Compound & Symmetry & Case & Theory & Remark & Result & lab value \\
\hline
BiSbSeTe2 & R3m, No. 160 & with +2.4% equibiaxial strain applied parallel to (0001) & vdW-DF2 & - & calculated gap between filled and empty levels 0.163 eV & - \\
tantalum phosphide (TaP) & I4_1md, No. 109 & - & r2SCAN meta-GGA & - & volume 15.8 Å³ per atom & - \\
Ti2Sn2S7Se & P3m1, No. 156 & - & HSEsol & - & calculated widest gap near the Fermi level 0.376 eV; calculated gap between filled and empty levels 0.376 eV & - \\
Zr & - & (10-10) film, about 11 Å thick, with Nb for the outermost Zr & GGA-PBE & - & work function 3.60 eV & - \\
WMoSe4 & Pmma & - & GGA-PBE & doubtful: it includes the strain energy of another functional's geometry & formation energy -0.58 eV per atom & - \\
Nb2CN(10-10) slab & R-3m, No. 166 & film thickness 5.4 Å & GGA-PBEsol & - & mean distance to the nearest neighbour 2.022 Å; distance between the film's outermost nuclei 4.361 Å; shortest distance between two atoms 1.957 Å & - \\
MgZnW2O8 & P2, No. 3 & point defect Ta_W (site 2 of 2), 1 out of 4 & PW91 & - & net spin moment of the cell 1 μB; largest spin moment on one atom 0.143 μB & - \\
Zr3CN2 & P-3m1 & (10-10) surface, 8.5 Å film & GGA-PBEsol & - & mean distance to the nearest neighbour 2.140 Å; distance between the film's outermost nuclei 7.114 Å; shortest distance between two atoms 2.027 Å & - \\
Mg2ZnSi3N6 & P31m, No. 157 & - & PET-OMAD-S (machine-learned potential) & - & volume 10.7 Å³ per atom & - \\
TaMoN2(10-10) slab & P-3m1, No. 164 & film thickness 7.4 Å & GGA-PBEsol & - & work function 4.46 eV & - \\
LiGaSSe & P3m1, No. 156 & neutral point defect V_Li, 36-atom simulation cell & GGA-PBE & - & mean outward shift of the defect site's first shell of neighbours -0.011 Å; largest shift of a host atom 0.217 Å & - \\
Sc7AlN8 & Cmmm & neutral Sc vacancy (site 1 of 3), 32-atom cell & r2SCAN meta-GGA & doubtful: the moment doesn't fit the electron count, so bands are partly filled on this k-mesh & net spin moment of the cell 1.518 μB; largest spin moment on one atom 0.197 μB & - \\
ordered In0.75Ga0.25As & P-43m, No. 215 & neutral point defect V_As, 32-atom simulation cell & GGA-PBEsol & - & calculated widest gap near the Fermi level 0.324 eV; calculated gap between filled and empty levels 0.000 eV & undoped In0.75Ga0.25As (alloy, F-43m): band gap = 0.57 eV (12 K, band-to-band photoluminescence peak) \\
Al3Ga3As4Sb2 & Cm, No. 8 & - & r2SCAN meta-GGA & - & mean distance from Al to its 4 nearest neighbours 2.529 Å; mean distance from Ga to its 4 nearest neighbours 2.527 Å & - \\
In2GaN3 & P3m1 & Cd substituting for In (site 4 of 4), 1 in 12 & r2SCAN meta-GGA & doubtful: it includes the strain energy of another functional's geometry & substitution energy 2.41 eV & - \\
Pb3HgSeTe3(010) slab & Amm2, No. 38 & film thickness 12.1 Å & GGA-PBE & - & electron affinity 3.54 eV & - \\
Ag5CuSn2 & P2_1/m, No. 11 & point defect Bi_Sn (next to 11 Ag and 1 Cu), x_Bi = 12.5% & DFT-LDA & doubtful & density of states within about 0.4 eV of the Fermi level 0.268 states/eV per atom & - \\
BaAl4 & I4/mmm, No. 139 & point defect Si_Al (5-fold site), +1.5% biaxial strain in the (001) plane, 1/20 doping & DFT-LDA & - & density of states within about 0.4 eV of the Fermi level 0.316 states/eV per atom & - \\
beta-gallium(II) sulfide & - & neutral point defect S_Ga, S-rich environment, 32 atoms per supercell & DFT-LDA & doubtful: it includes the strain energy of another functional's geometry & formation energy 0.67 eV & - \\
calcite-type chromium borate & - & - & r2SCAN meta-GGA & - & lattice constant a 4.587 Å; lattice constant c 14.28 Å & a = 4.573, c = 14.23 Å (diffraction) \\
SnSi4C3Ge2 & P3m1, No. 156 & neutral point defect V_Ge (4-fold site), 30-atom supercell, referenced to the pure elements & GGA-PBE & - & formation energy 0.15 eV & - \\
Cs3HBr2(11-20) slab & P-6m2, No. 187 & film thickness 7.3 Å & GGA-PBE & - & surface energy 0.14 J/m² & - \\
CeLaTe6 & Amm2 & - & PBE+D3(BJ) & doubtful & density of states within about 0.2 eV of the Fermi level 0.626 states/eV per atom; spin polarisation near the Fermi level 59.39 % & - \\
face-centered cubic ruthenium(111) slab & - & film thickness 8.7 Å & r2SCAN meta-GGA & - & calculated band gap 0.00 eV & bulk Ru (P63/mmc): band gap = 0 eV (a metal, no gap) \\